DFT results

According to LDA, ZrTiTe4 (P2/m) (+2.4% biaxial strain in the (100) plane) has a DOS within ~0.2 eV of EF of 0.410 states/eV per atom, an E(ε) − E(0) of 9.158 meV atom⁻¹ and an average in-plane stress (σxx + σyy)/2 (tensile > 0) of 2.258 GPa. At the rVV10 level, Fe4Re (I4/mmm, No. 139) shows a DOS within ~0.2 eV of EF of 0.774 states/eV per atom, a spin polarization around the Fermi energy of 1.69 % and a largest atomic spin magnetic moment of 2.433 μB. According to r²SCAN, ZnPtIrMg (F-43m, No. 216) has a DOS within ~0.2 eV of EF of 0.264 states/eV per atom, an average electron speed at the Fermi level of 9.527 10⁵ m/s, a Drude ħω_p (rms average over x, y and z) of 6.669 eV and a bulk resistivity × MFP, directional mean of 10.87 10⁻¹⁶ Ω m². At the MS-B86bl level, Cu2CaAs2 (P-3m1, No. 164) shows a DOS within ~0.2 eV of EF of 0.721 states/eV per atom. According to SCAN+rVV10, Sc6Ga2O (Fm-3m) (remark: doubtful: the average over energy may be far from the value at the Fermi level itself, and can even change the other way) has a DOS within ~0.2 eV of EF of 1.029 states/eV per atom. According to WC, fct iron platinum (at 3 gigapascals) has a DOS within ~0.2 eV of EF of 0.666 states/eV per atom, an average electron speed at the Fermi level of 5.011 10⁵ m/s, a spin polarization around the Fermi energy of -38.02 % and a largest atomic spin magnetic moment of 2.918 μB. As measured, FePt (P4/mmm) has an ordered moment of 2.8 μB (for Fe, by neutron diffraction, on a bulk sample). At the TM level, Zr3C2 (R-3m, No. 166) shows a DOS within ~0.2 eV of EF of 0.419 states/eV per atom. At the optB86b-vdW level, CdZr2N (R3m) shows a DOS within ~0.2 eV of EF of 0.570 states/eV per atom and an average electron speed at the Fermi level of 3.472 10⁵ m/s. At the vdW-DF2 level, ZrTiGe (I4/mmm) shows a DOS within ~0.2 eV of EF of 1.087 states/eV per atom and a ΔE (vs. P-62m phase) of 8.67 meV atom⁻¹. At the TM level, BiTaTi2 (P4/mmm, No. 123) shows a DOS within ~0.2 eV of EF of 0.778 states/eV per atom and an average electron speed at the Fermi level of 3.291 10⁵ m/s. At the rSCAN level, PdLaCa (I4mm, No. 107) shows a DOS within ~0.2 eV of EF of 0.999 states/eV per atom and an average electron speed at the Fermi level of 3.265 10⁵ m/s. According to rev-vdW-DF2, Ru2YLaGe2Si4 (Amm2, No. 38) has a DOS within ~0.2 eV of EF of 0.381 states/eV per atom. According to HSE, CuAlN (P4/nmm, No. 129) (at 12 gigapascals) has a DOS within ~0.2 eV of EF of 0.071 states/eV per atom. At the HSE12 level, CsCl-type rhodium aluminide shows a DOS within ~0.2 eV of EF of 0.150 states/eV per atom and an average electron speed at the Fermi level of 7.614 10⁵ m/s. At the HISS level, TlOsOCl4 (C2/m, No. 12) (+1% (100) biaxial strain) shows a DOS within ~0.2 eV of EF of 0.271 states/eV per atom. At the BEEF-vdW level, Ti2HfC (Cmmm, No. 65) shows a DOS within ~0.2 eV of EF of 0.817 states/eV per atom and an average electron speed at the Fermi level of 2.778 10⁵ m/s. At the r²SCAN level, NbHfP (P-62m, No. 189) shows a DOS within ~0.2 eV of EF of 0.930 states/eV per atom. At the MGGAC level, GaMn2Ti (Fm-3m, No. 225) (+2.4% (001) biaxial strain) (remark: doubtful) shows a DOS within ~0.2 eV of EF of 0.704 states/eV per atom, an average electron speed at the Fermi level of 4.127 10⁵ m/s, a spin polarization around the Fermi energy of -34.05 % and a largest atomic spin magnetic moment of 3.457 μB. According to GGA-PBEsol, PtScMg (Cmcm, No. 63) has a DOS within ~0.2 eV of EF of 0.641 states/eV per atom, a VRH shear modulus G of 42.37 GPa, an E_VRH of 112.2 GPa, a Drude ħω_p (rms average over x, y and z) of 4.347 eV, a bulk resistivity × MFP, directional mean of 12.85 10⁻¹⁶ Ω m² and a Poisson's ratio (Voigt–Reuss–Hill average) of 0.324. At the r²SCAN level, Al2NiTi (Cmcm, No. 63) (lattice fixed to that of ScNiAl2) shows a DOS within ~0.2 eV of EF of 0.648 states/eV per atom. At the HSE06+D3(BJ) level, NiTe (R-3m) (-2% uniaxial strain along [1-100]) shows a DOS within ~0.2 eV of EF of 0.467 states/eV per atom, an average electron speed at the Fermi level of 7.275 10⁵ m/s, an E(ε) − E(0) of 0.659 meV atom⁻¹ and a uniaxial stress (tension positive) of -0.901 GPa. At the r2SCAN+SOC level, Sr2BaIn (P4mm) shows a DOS within ~0.2 eV of EF of 0.749 states/eV per atom and an average electron speed at the Fermi level of 3.347 10⁵ m/s. At the LDA level, Zr2Hf3Sc (P-62m, No. 189) shows a DOS within ~0.2 eV of EF of 0.717 states/eV per atom. At the r2SCAN+SOC level, Rh3Ru3MoW (Amm2, No. 38) shows a DOS within ~0.2 eV of EF of 0.573 states/eV per atom.